Simulation summary

According to DD-RSH-CAM, monoclinic C7H6P2 in P2_1 has a computed electronic band gap of 4.27 eV.
At the DFT-r2SCAN level, hexagonal Fe3UB2 in P6/mmm (+4.5% biaxial strain parallel to (0001)) shows an a of 5.299 Å, a cell parameter along the c axis of 2.735 Å, a D_calc of 10.67 g/cm³, an average nearest-neighbour interatomic distance of 2.166 Å, a distance from boron to the closest atom in its first coordination shell of 2.052 Å and a distance from B to its farthest first-shell neighbor of 2.052 Å. When unstrained Fe3UB2 (P6/mmm) is measured, a = 5.049, c = 3 Å (X-ray diffraction).